Simulation summary

compound; symmetry; system; method; computed bandgap [eV]; experimental value
Rh2O3(II)-type Fe2O3; Pbcn; -0.75% biaxial strain in the (100) plane; HSE06; 2.18; Fe2O3 (α): band gap 2.2 eV (n-type)
GeSi7C2; #8; -; rVV10; 0.00; -
Mg2HfGeO6; #146; R3 ordering, 23% unlike pairs; AM05; 3.70; -
Cs2InSb; #11; +1% strain applied along the [010] axis; RS-DDH; 0.94; -
Cu3Sn; #139; -; r²SCAN; 0.00; Cu3Sn (Cmcm): band gap 0 eV (metallic, no gap)
Nb4CoPt3Si4; #6; -; vdW-DF; 0.00; -
cadmium metastannate; #167; -2% biaxial strain parallel to (0001); HSE06; 2.66; unstrained CdSnO3 (perovskite): band gap 3.0 eV
AgHg2InSe4; #1; -; LDA; 0.00; -